Calculated properties

formula	symmetry	functional	result	measured
Nb-Mo-Cr compound NbMo₄Cr	No. 123	MACE-MPA-0 (machine-learned potential)	elastic tensor component C44 76.00 GPa; isotropic Poisson ratio (VRH) 0.340; longitudinal sound velocity v_l (polycrystalline) 6.746 km/s; polycrystalline transverse sound velocity 3.320 km/s; Debye temperature from elastic constants 445.1 K	-
CdPbO3	R-3	DFT-PBEsol	elastic tensor component C44 29.91 GPa; isotropic Poisson ratio (VRH) 0.362; longitudinal sound velocity v_l (polycrystalline) 4.474 km/s; polycrystalline transverse sound velocity 2.081 km/s; Debye temperature from elastic constants 289.9 K	-
VRuCoGa	P4mm	PET-OMat-S (machine-learned potential)	elastic tensor component C44 94.81 GPa; isotropic Poisson ratio (VRH) 0.311; longitudinal sound velocity v_l (polycrystalline) 5.841 km/s; polycrystalline transverse sound velocity 3.057 km/s; Debye temperature from elastic constants 434.0 K	-
TaMo6	R-3m	PET-MAD-S 1.6 (machine-learned potential)	elastic tensor component C44 96.18 GPa; isotropic Poisson ratio (VRH) 0.274; longitudinal sound velocity v_l (polycrystalline) 5.175 km/s; polycrystalline transverse sound velocity 2.889 km/s; Debye temperature from elastic constants 379.8 K	-
ZrCo₄Ge₆ (zirconium cobalt germanide)	No. 121	SevenNet-l3i5 (machine-learned potential)	elastic tensor component C44 34.42 GPa; isotropic Poisson ratio (VRH) 0.360; longitudinal sound velocity v_l (polycrystalline) 4.746 km/s; polycrystalline transverse sound velocity 2.219 km/s; Debye temperature from elastic constants 300.0 K	-
V-Pt compound V₂Pt₃	No. 139	MACE-MPA-0 (machine-learned potential)	elastic tensor component C44 79.09 GPa; isotropic Poisson ratio (VRH) 0.332; longitudinal sound velocity v_l (polycrystalline) 4.748 km/s; polycrystalline transverse sound velocity 2.382 km/s; Debye temperature from elastic constants 325.7 K	-
In₄PAs₂Sb	No. 121	SevenNet-l3i5 (machine-learned potential)	elastic tensor component C44 25.60 GPa; isotropic Poisson ratio (VRH) 0.296; empirical-model Hv 3.229 GPa; longitudinal sound velocity v_l (polycrystalline) 3.761 km/s; polycrystalline transverse sound velocity 2.025 km/s; Debye temperature from elastic constants 215.8 K	-
BaSrMn₂F₁₂ (barium strontium manganese fluoride)	No. 166	DFT-PBEsol	elastic tensor component C44 23.50 GPa; Γ-point frequency of the computational cell's topmost phonon branch 617.9 cm^-1; maximum local spin moment 2.688 μ_B; magnetocrystalline anisotropy energy E_MCA (positive favors an easy axis) -0.009 meV atom⁻¹; K_u -0.117 MJ/m³; orbital contribution to the magnetic moment of the most magnetic element -0.022 μ_B	-
V-Co compound V₅Co₈	No. 166	PET-OMat-S (machine-learned potential)	elastic tensor component C44 77.50 GPa; isotropic Poisson ratio (VRH) 0.288; longitudinal sound velocity v_l (polycrystalline) 6.375 km/s; polycrystalline transverse sound velocity 3.478 km/s; Debye temperature from elastic constants 509.7 K	-
NbGe2	P6422	PET-MAD-S 1.6 (machine-learned potential)	elastic tensor component C44 118.7 GPa; isotropic Poisson ratio (VRH) 0.172; longitudinal sound velocity v_l (polycrystalline) 5.979 km/s; polycrystalline transverse sound velocity 3.763 km/s; Debye temperature from elastic constants 488.0 K	-
YGaSe₂ (yttrium gallium selenide)	No. 166	PET-OMat-S (machine-learned potential)	elastic tensor component C44 27.00 GPa; isotropic Poisson ratio (VRH) 0.236; longitudinal sound velocity v_l (polycrystalline) 3.783 km/s; polycrystalline transverse sound velocity 2.224 km/s; Debye temperature from elastic constants 245.0 K	-
Fe4PdPt4	I4/mmm	MACE-MPA-0 (machine-learned potential)	elastic tensor component C44 114.6 GPa; Γ-point frequency of the computational cell's topmost phonon branch 212.8 cm^-1; formation energy referenced to the I4/mmm phases of Fe₄Pd₅ and Fe₄Pt₅ -2.300 meV atom⁻¹; isotropic Poisson ratio (VRH) 0.316; longitudinal sound velocity v_l (polycrystalline) 4.627 km/s; polycrystalline transverse sound velocity 2.398 km/s	-
Ag-Cu compound AgCu₂	No. 151	MACE-MPA-0 (machine-learned potential)	elastic tensor component C44 31.98 GPa; isotropic Poisson ratio (VRH) 0.367; longitudinal sound velocity v_l (polycrystalline) 4.118 km/s; polycrystalline transverse sound velocity 1.889 km/s; Debye temperature from elastic constants 262.1 K	-
La₅As₄Bi	No. 166	PET-OMat-S (machine-learned potential)	elastic tensor component C44 45.72 GPa; isotropic Poisson ratio (VRH) 0.271; longitudinal sound velocity v_l (polycrystalline) 3.987 km/s; polycrystalline transverse sound velocity 2.236 km/s; Debye temperature from elastic constants 235.8 K	-
Cs₂MnCl₄Br₂	No. 139	MACE-MPA-0 (machine-learned potential)	elastic tensor component C44 4.26 GPa; Γ-point frequency of the computational cell's topmost phonon branch 314.1 cm^-1; isotropic Poisson ratio (VRH) 0.181; longitudinal sound velocity v_l (polycrystalline) 1.942 km/s; polycrystalline transverse sound velocity 1.211 km/s; Debye temperature from elastic constants 121.5 K	-
wurtzite InSb	-	DFT-r2SCAN	elastic tensor component C44 17.70 GPa; isotropic Poisson ratio (VRH) 0.282; longitudinal sound velocity v_l (polycrystalline) 3.587 km/s; polycrystalline transverse sound velocity 1.978 km/s; Debye temperature from elastic constants 200.2 K	InSb (F-43m): Poisson's ratio 0.298 (isotropic average of measured elastic constants), longitudinal speed of sound 3.7 km/s, transverse speed of sound 1.91 km/s (293 K), Debye temperature 203 K
KIrSe₂ (potassium iridium selenide)	No. 166	PET-OMAD-S (machine-learned potential)	elastic tensor component C44 28.18 GPa; isotropic Poisson ratio (VRH) 0.276; longitudinal sound velocity v_l (polycrystalline) 3.795 km/s; polycrystalline transverse sound velocity 2.111 km/s; Debye temperature from elastic constants 249.1 K	-
HfAgGe₂ (hafnium silver germanide)	No. 129	PET-MAD-S 1.6 (machine-learned potential)	elastic tensor component C44 49.66 GPa; isotropic Poisson ratio (VRH) 0.294; longitudinal sound velocity v_l (polycrystalline) 4.335 km/s; polycrystalline transverse sound velocity 2.343 km/s; Debye temperature from elastic constants 299.3 K	-
MgScNO	No. 123	SevenNet-l3i5 (machine-learned potential)	elastic tensor component C44 116.2 GPa; isotropic Poisson ratio (VRH) 0.221; longitudinal sound velocity v_l (polycrystalline) 9.116 km/s; polycrystalline transverse sound velocity 5.457 km/s; Debye temperature from elastic constants 814.6 K	-
Y-Nb-Ru compound Y₃NbRu₄	No. 123	PET-OMat-S (machine-learned potential)	elastic tensor component C44 40.21 GPa; isotropic Poisson ratio (VRH) 0.314; longitudinal sound velocity v_l (polycrystalline) 4.919 km/s; polycrystalline transverse sound velocity 2.563 km/s; Debye temperature from elastic constants 321.4 K	-
LiGaPb₂O₆ (lithium gallium lead oxide)	No. 162	DFT-PBEsol	elastic tensor component C44 54.93 GPa; isotropic Poisson ratio (VRH) 0.303; longitudinal sound velocity v_l (polycrystalline) 5.143 km/s; polycrystalline transverse sound velocity 2.736 km/s; Debye temperature from elastic constants 400.0 K	-
Cu-Ag compound Cu₂Ag₇	No. 162	MACE-MPA-0 (machine-learned potential)	elastic tensor component C44 24.59 GPa; isotropic Poisson ratio (VRH) 0.361; longitudinal sound velocity v_l (polycrystalline) 3.597 km/s; polycrystalline transverse sound velocity 1.676 km/s; Debye temperature from elastic constants 219.3 K	-
Sc4SbAs3O12	R3m	MACE-MPA-0+D3(BJ) (machine-learned potential)	elastic tensor component C44 26.32 GPa; Γ-point frequency of the computational cell's topmost phonon branch 707.7 cm^-1; formation energy referenced to the R3m phases of ScAsO₃ and ScSbO₃ 4.402 meV atom⁻¹; isotropic Poisson ratio (VRH) 0.316; longitudinal sound velocity v_l (polycrystalline) 5.732 km/s; polycrystalline transverse sound velocity 2.975 km/s	-
Ta-V-W compound TaV₂W₃	No. 123	SevenNet-l3i5 (machine-learned potential)	elastic tensor component C44 60.58 GPa; isotropic Poisson ratio (VRH) 0.402; longitudinal sound velocity v_l (polycrystalline) 4.650 km/s; polycrystalline transverse sound velocity 1.881 km/s; Debye temperature from elastic constants 254.4 K	-